PET-OMat-S (machine-learned potential) predicts that beta-tin [I41/amd] has a mean atomic volume of 28.5 Å3/atom. Measurements on Sn (I41/amd) find a volume of 27.06 Å³/atom (298 K, diffraction).
GGA-PBEsol gives a sheet of ZrSSe (remark: doubtful) a CBM depth below vacuum of 5.67 eV.
rev-vdW-DF2 predicts that CaTiO3 (calcium titanium oxide) [Amm2] has a mean atomic volume of 11.7 Å3/atom. In experiments on CaTiO3 (Pnma), the volume is 11.18 Å³/atom (diffraction).
AM05 gives Ba2ZrTiO6 [Fm-3m] (-1% uniaxial strain along [110]) a harmonic mean of the directional hole effective masses of 1.159 mₑ, an elastic strain energy of 1.145 meV per atom and a uniaxial stress (tension positive) of -2.715 GPa.
GGA-PBEsol gives Si3 Sn3 V10 [P-62m] (-3.6% biaxial strain in the (10-10) plane, other dimensions held) an average DOS within approximately ±0.4 eV of the Fermi level of 0.826 states/eV per atom, an elastic strain energy of 49.46 meV per atom and a mean biaxial stress (tension positive) of -15.93 GPa.
SevenNet-0 (machine-learned potential) gives Ge2 Ni1 Ru1 [P4/mmm] (+3% biaxial strain in the (001) plane) (remark: without LO-TO splitting) a highest phonon wavenumber at q = 0 (without LO–TO splitting) of 201 cm⁻¹.
rigid-ion Morse (force field) gives baddeleyite (zirconium oxide) (-4.5% biaxial strain in the (001) plane, other dimensions held) an elastic strain energy of 106.1 meV per atom and a mean biaxial stress (tension positive) of -34.93 GPa.
RPBE gives Co2 Ni1 S2 Sn2 [C2/m] (remark: doubtful: it includes the strain energy of another functional's geometry) a formation energy per atom of -0.22 eV per atom.
PET-OMat-S (machine-learned potential) gives Bi1 Mn2 O6 Sb1 [R3] (+0.75% biaxial strain in the (0001) plane) a mean atomic volume of 13.2 Å3/atom.
LDA predicts that Al1 Bi1 La2 O6 [C2/m] has an electron effective mass of 1.16 mₑ.
GGA-PBEsol gives Al8 As4 N1 Sb3 [P3m1] (at 0.5 GPa) a mean atomic volume of 23.3 Å3/atom.
r²SCAN predicts that Cs2RbTaSe8 [I-42m] has a lowest optical phonon frequency at Γ (imaginary shown as negative) of 11.51 cm⁻¹.
PET-OMat-S (machine-learned potential) gives PtPd2NiSi4 [Pm] (+2.4% biaxial strain in the (100) plane) a mean atomic volume of 14.8 Å3/atom.
WC predicts that Ba2SnTiO6 [P4/mmm] (on the lattice of Pb2SnTiO6) has a calculated lowest direct bandgap of 2.169 eV.
HSE06@PBE gives an atomically thin sheet of Mo1 S8 W3 (-1% uniaxial strain in its plane, at right angles to a shortest lattice vector) an E_vac − E_VBM of 5.90 eV.
PET-OMat-S (machine-learned potential) predicts that NbWGeSi3 [Amm2] (+1.2% biaxial strain in the (100) plane) has a mean atomic volume of 14.9 Å3/atom.